* Li3Ga2AlO6 (C2/m), (010) surface, 13.0 Å film: HSE06@PBE theoretical band gap 4.4 eV
* stishovite (SiO2) (P4_2/mnm), (1 0 0) face, 10.5-Å-thick slab: HSEsol theoretical band gap 6.6 eV; vs measured: bulk SiO2 (P42/mnm): optical gap = 8.75 eV (single crystal, 290 K, optical absorption threshold)
* ordered Rb0.75Na0.25F (Pm-3m): HSE06@PBE theoretical band gap 7.1 eV
* delta-GaSe, two-dimensional (2D) nanosheet, 3 monolayers: HSE06@PBE theoretical band gap 1.9 eV; vs measured: GaSe (P63mc): band gap = 3.0 eV (film, 2 layers, 77 K, scanning tunnelling spectroscopy)
* Pb6S3Se2Te (C2/m), (1 0 0) face, 19.2-Å-thick slab: LDA (remark: doubtful: the gap is so narrow that the bands may be crossed or inverted) theoretical band gap 0.1 eV
* SnSiO4 (I-4), (100) surface, 13.1 Å film: HSEsol theoretical band gap 4.2 eV
* W2Ni3Si (P63/mmc), (10-10) surface, 4.1 Å film: GGA-PBE theoretical band gap 0.0 eV
* PdSeTe (Pca21): GGA-PBE theoretical band gap 0.0 eV
* Bi5SbTe9 (Cm), two-dimensional (2D) nanosheet, thickness 1 layer: PBE0@PBE theoretical band gap 1.9 eV
* chalcopyrite ZnGeAs2: r²SCAN theoretical band gap 0.6 eV; vs measured: band gap = 1.15 eV (chalcopyrite, 300 K)
* alpha-CdIn2Se4: WC theoretical band gap 0.7 eV; vs measured: band gap = 1.55 eV (α, indirect, photoconductivity)
* RbBr (Pm-3m): PBE+D3(BJ) theoretical band gap 4.5 eV; vs measured: RbBr (Fm-3m): band gap = 7.7 eV (single crystal)
* ScGaO3 (R3c): LDA theoretical band gap 4.2 eV
* Ruddlesden-Popper Ba2ZrO4 (I4/mmm), (001) surface, 20.2 Å film: LDA theoretical band gap 2.9 eV
* CuAu-ordered Al0.5In0.5As: LDA theoretical band gap 0.7 eV
* HfTiN (Cmmm): LDA theoretical band gap 0.0 eV
* TiNbRu2 (Fm-3m), (110) surface, 8.8 Å film: r²SCAN theoretical band gap 0.0 eV
* tetradymite-type Bi2Se2Te, two-dimensional (2D) nanosheet, thickness 1 layer: r²SCAN+D3(BJ) theoretical band gap 1.5 eV; vs measured: bulk Bi2Se2Te (alloy, R-3m): band gap = 0.25 eV (ARPES at 10-80 K)
* WZ GaAs: LDA theoretical band gap 0.2 eV; vs measured: GaAs (phase not stated): band gap = 1.4 eV (direct, absorption edge)
* C3Si (R3m): LDA theoretical band gap 1.4 eV
* InAlO3 (R3c), (11-20) surface, 5.2 Å film: HSE06 theoretical band gap 2.9 eV
* P (Cmce): LDA theoretical band gap 0.0 eV; vs measured: band gap = 0.31 eV (black phosphorus, 300 K)
* Cd3Zn3Se3TeS2 (Cm): GGA-PBE theoretical band gap 0.9 eV
* ordered W0.4Mo0.6S0.6Se1.4 (Cm), two-dimensional (2D) nanosheet, thickness 1 layer: r²SCANh theoretical band gap 2.1 eV
* ZnGePAs (R3m), (11-20) face, 7.8-Å-thick slab: GGA-PBEsol theoretical band gap 0.4 eV
* 2H-SiC, (11-20) face, H-terminated 9.2 Å slab: GGA-PBEsol theoretical band gap 2.7 eV; vs measured: bulk SiC (2H, P63mc): band gap = 3.3 eV (indirect)
* In3P2As (P3m1), (11-20) face, 6.3-Å-thick slab: HSE06@PBE theoretical band gap 1.2 eV
* MgZnSSe (P3m1), (11-20) surface, 8.1 Å film: LDA theoretical band gap 2.4 eV
* Rb2BrI (P4/mmm), (110) surface, 17.7 Å film: HSE06@PBE theoretical band gap 5.0 eV
* orthorhombic BaCl2: GGA-PBEsol theoretical band gap 4.9 eV
* Fe3Ni2, (110)-oriented film, film thickness ~8 Å, {321}-oriented with respect to the parent cubic axes: GGA-PBEsol theoretical band gap 0.0 eV
* SnGeS2Se2 (Pm), sheet, 3 layers: r²SCAN+rVV10 theoretical band gap 0.3 eV